DFT-HSE06 predicts that YSc₂GaN₄ (R3̄m) has a theoretical bandgap energy of 1.47 eV.

revPBE predicts that Ni₂AuGe (Fm3̄m) has a theoretical bandgap energy of 0.00 eV.

HSE06@PBE predicts that strontium gallium tantalate (C2/m) has a theoretical bandgap energy of 5.91 eV.

DFT-PBEsol predicts that InAlO₃ (R32) (biaxially strained by -4.5% in the (0001) plane, cell otherwise fixed) has a theoretical bandgap energy of 3.27 eV.

DFT (LDA) predicts that zinc-blende aluminium arsenide (2 GPa) has a theoretical bandgap energy of 1.27 eV. As measured, AlAs (F-43m) at ambient pressure has a band gap of 2.16 eV.

HSEsol gives InAu2Sb3 (P3m1) (at 1.5 GPa) a theoretical bandgap energy of 0.00 eV.

DFT-HSE06 gives cubic perovskite LaScO3 (Pm-3m) a theoretical bandgap energy of 4.20 eV. In the lab, LaScO3 (Pnma) shows a band gap of 6.0 eV (onset of optical conductivity).

HSE06@PBE gives ordered ZnS₀.₅Se₀.₅ (R3m) a theoretical bandgap energy of 2.38 eV.